- ZnSiF6 (P4/mmm): rev-vdW-DF2 ρ_calc 2.942 g/cm^3, mean nearest-neighbour (NN) spacing 1.766 Å, lattice parameter along the a axis 3.741 Å, lattice parameter c 8.367 Å, average distance from the Zn site to its 4 nearest neighbors 1.871 Å
- monoclinic AlInN₄ScY (Cm, monoclinic), -1.2% strain applied along the [001] axis: r2SCAN meta-GGA volume per atom 12.0 Å³/atom
- wurtzite gallium nitride, biaxially strained by +3% in the (112̄0) plane: HSE06@PBE calculated minimum vertical band gap 2.354 eV; vs expt.: unstrained GaN (P63mc): band gap = 3.44 eV (direct)
- cubic BaZrO3 (Pm-3m): MACE-MPA-0 (machine-learned potential) volume per atom 15.4 Å³/atom; vs expt.: volume = 14.73 Å³/atom (diffraction)
- trigonal CdS₃SeZn₃ (P3m1, trigonal): PET-OMat-S (machine-learned potential) single-crystal elastic constant C44 23.17 GPa, Poisson's ratio (Hill) 0.306, speed of sound (longitudinal, polycrystalline) 4.632 km/s, aggregate shear-wave velocity V_S 2.451 km/s, Debye temperature Θ_D from the average sound velocity 289.0 K
- BiScAl2O6 (I-42m): GGA-PBEsol volume per atom 10.0 Å³/atom
- tetragonal Bi₂ClLuO₄ (P4/mmm, tetragonal): HSE06 hybrid DFT calculated electronic band gap 2.45 eV
- monoclinic Co₂O₄PbPd (P2/m, monoclinic), +1.5% strain applied along the [010] axis: GGA-PBEsol lattice parameter along the a axis 4.850 Å, b-axis length 2.958 Å, lattice parameter c 6.531 Å, ρ_calc 9.049 g/cm^3, mean nearest-neighbour (NN) spacing 1.968 Å, shortest O–neighbor distance in the first coordination shell 1.843 Å
- thiogallate-type cadmium thioaluminate, under 4 GPa: GGA-PBEsol (remark: without LO-TO splitting) highest optical phonon frequency at Γ 481 cm^-1; vs expt.: CdAl2S4 (I-4): highest zone-centre phonon = 447 cm⁻¹ (at room temperature, by Raman scattering, on a single crystal)
- hexagonal Mo₂Se₈TaV (P6̄m2, hexagonal): optB88-vdW volume per atom 22.0 Å³/atom
- monoclinic Ge₂MoNbSi₆W₂ (Pm, monoclinic), biaxially strained by -2% in the (001) plane: GGA-PBEsol lattice parameter along the a axis 6.357 Å, b-axis length 3.170 Å, lattice parameter c 8.073 Å, ρ_calc 8.883 g/cm^3, mean nearest-neighbour (NN) spacing 2.592 Å, shortest W–neighbor distance in the first coordination shell 2.580 Å
- tetragonal CaH₄Rb₂ (I4/mmm, tetragonal): mBJ (remark: doubtful) electron effective mass m* 1.03 m_0
- rhombohedral GaN₅Sc₂Y₂ (R3m, rhombohedral), biaxially strained by -3% in the (0001) plane: GGA-PBEsol E(ε) − E(0) 31.13 meV/atom, average in-plane stress (σ_xx + σ_yy)/2 (tensile > 0) -14.26 GPa
- NbSSe, 2D sheet, biaxially strained in plane by +2%: r2SCAN meta-GGA D(E) averaged from about 0.2 eV below to about 0.2 eV above E_F 0.986 states/eV per atom, E(ε) − E(0) 10.80 meV/atom, average in-plane stress (tensile positive) 2.586 N/m
- orthorhombic GaLiS₄V (Imma, orthorhombic), biaxially strained by +3% in the (100) plane: SevenNet-l3i5 (machine-learned potential) E(ε) − E(0) 10.78 meV/atom, average in-plane stress (σ_xx + σ_yy)/2 (tensile > 0) 3.005 GPa
- cubic ClO₄Rb (F4̄3m, cubic): PBEsol+D3(BJ) calculated minimum vertical band gap 5.206 eV
- monoclinic yttria (Y₂O₃) (P2₁/m, monoclinic), biaxially strained by +1.5% in the (010) plane: r2SCAN meta-GGA longest O–X distance (X = first-shell neighbor) 2.749 Å, relative change in the (010) interplanar spacing -0.765 %
- rhombohedral As₅Ga₃In₂ (R3m, rhombohedral), same cell size and shape as In₂Ga₃P₅: PW91 (remark: doubtful: the gap is so narrow that the bands may be crossed or inverted) calculated electronic band gap 0.13 eV; vs expt.: Ga0.6In0.4As (alloy, F-43m): band gap = 0.9 eV (polycrystal, direct, n-type, extrapolated to 0 K, optical absorption)
- cubic Ca₂O₆TaTi (Fm3̄m, cubic): GGA-PBEsol DOS(E_F) 0.203 states/eV per atom
- rhombohedral AuInTe₂ (R3m, rhombohedral): PET-OMat-S (machine-learned potential) E_f -0.23 eV atom⁻¹
- orthorhombic GeSiTi₂ (Pmma, orthorhombic), biaxially strained by +1.5% in the (100) plane: GGA-PBEsol longest Ge–X distance (X = first-shell neighbor) 2.587 Å, relative change in the (100) interplanar spacing -1.546 %
- AlB5N6 (P-62m): HSE03 calculated minimum vertical band gap 4.857 eV
- orthorhombic H₂TiZr (Pmmm, orthorhombic): SevenNet-0 (machine-learned potential) volume per atom 11.4 Å³/atom
- monoclinic CdMnTe₂ (Cm, monoclinic), +3.6% strain applied along the [010] axis: GGA-PBEsol lattice parameter along the a axis 7.559 Å, b-axis length 4.680 Å, lattice parameter c 7.592 Å, ρ_calc 5.490 g/cm^3, mean nearest-neighbour (NN) spacing 2.708 Å, shortest Mn–neighbor distance in the first coordination shell 2.677 Å